Simulation summary

Zn2SSe (space group P-4m2) by PBEsol -> atomic volume 20.7 Å3/atom
tetragonal perovskite potassium niobium oxide, ε_[100] = +2%, uniaxial by PET-OMat-S (machine-learned potential) -> atomic volume 13.8 Å3/atom [measured: unstrained KNbO3 (P4mm): volume 12.98 Å³/atom (diffraction)]
PbBi6S10 (space group R-3m) by LDA -> atomic volume 24.8 Å3/atom
TiGeO4 (space group F-43m), at 1.5 GPa by PBEsol -> atomic volume 22.6 Å3/atom
ZnMgO2 (space group P-4m2), at 15 GPa by PBEsol -> atomic volume 10.1 Å3/atom
Ca2Li2SbAs (space group Pmm2) by PBE -> atomic volume 23.9 Å3/atom
AlB2N2P (space group P3m1) by SCAN -> atomic volume 9.5 Å3/atom
InBPAs (space group Pm) by MACE-MPA-0 (machine-learned potential) -> atomic volume 19.5 Å3/atom